Simulation summary

Ga₃AlN₄ in No. 121, -3% uniaxial strain along [001] by CHGNet 0.3.0 (machine-learned potential) (remark: without LO-TO splitting) -> top optical phonon 597 cm-1
CaZnSi in Imma by r2SCAN -> volume 19 Å³/atom
MgZn₃S₄ in No. 156 by PBEsol (remark: without LO-TO splitting) -> top optical phonon 389 cm-1
Au₃Sn₆BiSb₂ in No. 12, +0.75% uniaxial strain along [001] by optB86b-vdW -> calculated band gap 0.0 eV
Si in No. 12, +1.5% biaxial strain in the (001) plane by LAK -> calculated band gap 0.6 eV; vs observed: unstrained Si (diamond cubic, Fd-3m): band gap 1.1 eV
TaNbAs₄ in No. 8 by SCAN -> calculated band gap 0.0 eV
Zn2GaPN4 in I-4, +1% biaxial strain in the (001) plane by r2SCAN -> lowest optical phonon at the zone centre (negative if imaginary) 173.7 cm⁻¹
Sc₃AlO in No. 47 by HSE06 -> density of states within about 0.2 eV of the Fermi level 0.412 states/eV per atom
Pb₅S₂Se₂Te in No. 160, -2% uniaxial strain along [0001] by PBEsol -> volume 28 Å³/atom
KSnH in No. 40 by PBEsol -> lowest optical phonon at the zone centre (negative if imaginary) 40.47 cm⁻¹
PdNiGe in P4/nmm by r2SCAN -> energy of formation -0.4 eV/atom
SrH₂GeO₂BrCl in No. 8 by PBEsol -> volume 16 Å³/atom